Computed values

orthorhombic Lu2ZrO5 in Cmcm, no. 63 / derived from HSE06, and from the study of doping limits (r2SCAN, against HSE06's band edges) / separation of the n-type and p-type Fermi-level pinning energies 2.87 eV
rhombohedral NiF3 (nickel trifluoride) in R-3, no. 148 / r2SCAN / volume per atom 10.6 Å3/atom
cubic UB12 (uranium dodecaboride) in Fm-3m, no. 225 / r2SCAN+rVV10 / volume per atom 7.9 Å3/atom [lab value: volume 8.01 Å³/atom (diffraction)]
orthorhombic CaLaCr2O6 in Pmn21, no. 31 / r2SCAN / highest magnetic moment on any atom 1.97 Bohr magnetons / net magnetization 0.00 T / energetic preference for ferromagnetism over the lowest-lying alternative ordering -35 meV per magnetic atom
monoclinic Sr5PbNb36O96 in Pm, no. 6 / r2SCAN / magnetization M 0.00 μ_B/atom
Mg2Zn3 in Cmce / r2SCAN / elongation ratio of the Wulff shape 1.04 / ECS flatness 1.174 / area fraction of the dominant facet family in the Wulff shape 28 % / weighted surface energy γ̄ (Wulff shape) 0.90 J m⁻² / formation energy of a 5-nanometer particle 0.022 eV/atom / sphericity (Wulff construction) 0.96
Cr5Al2C3 in R-3m, neutral Al vacancy / r2SCAN / change in net magnetic moment per vacancy 0.45 Bohr magnetons
orthorhombic Ba2Pd (010) surface in Pnma, no. 62 / r2SCAN / surface energy 0.38 J m⁻²